DFT results

[r2SCAN] Rh8Sn (I4/mmm), (001) surface, 5.8 Å film: average nearest-neighbour interatomic distance = 2.652 Å, distance between the top and bottom atomic planes of the slab = 4.305 Å, minimum distance between any two atoms = 2.619 Å
[r2SCAN] tetragonal W4YO12 (I4/mmm, #139), neutral tungsten self-interstitial, 34-atom cell: density of states within about 0.4 eV of the Fermi energy = 0.348 states/eV per atom
[HSE03] cubic FeRuZrSc (110) surface (F-43m, #216), 4.5 Å film: density of states within about 0.2 eV of the Fermi energy = 0.629 states/eV per atom, spin polarization near EF = -19.75 %, maximum atom-resolved spin moment = 2.958 Bohr magnetons
[PBEsol+D3(BJ)] tetragonal Sr2As (100) surface (I4/mmm, #139), 9.5 Å film (remark: doubtful: it includes the strain energy of another functional's geometry): specific surface energy = 0.67 J/m2
[PBE0] ilmenite-type ZnSnO3 (R-3), C substituting for Zn, 1 in 8 (remark: doubtful): calculated largest eigenvalue gap in the neighborhood of the Fermi level = 2.241 eV [experiment: undoped ZnSnO3 (R-3): band gap 3.7 eV (powder, optical absorption)]
[r2SCAN+rVV10] Al4P2AsSb (Amm2): calculated largest eigenvalue gap in the neighborhood of the Fermi level = 0.707 eV, calculated electronic gap between occupied and empty levels = 0.707 eV
[SevenNet-l3i5 (machine-learned potential)] Ba3PdPt2Mn3Ga3 (Cm): E_form = -0.46 eV atom⁻¹
[mTASK] Bi2Ge3O9 (P63/m), Ir substituting for Ge, 1 in 6: total spin magnetic moment of the cell = 1 Bohr magnetons, maximum atom-resolved spin moment = 0.640 Bohr magnetons
[r2SCAN] Ag9In2Bi (P4/mmm): lattice parameter a = 4.222 Å, c-axis lattice parameter = 12.82 Å
[r2SCAN] monoclinic Al4InBP6 (Cm, #8): V/N = 19.8 Å3/atom
[r2SCAN] tetragonal Cu3MnSr2As4 (P-4m2, #115) (remark: not the ground state): lattice parameter a = 4.351 Å, c-axis lattice parameter = 10.20 Å
[rVV10] Sn3NiPt2La3, thin (10-10)-oriented layer, about 13 Å thick (on the ordered crystal's own axes), with Lu for the outermost La: density of states within about 0.2 eV of the Fermi energy = 0.561 states/eV per atom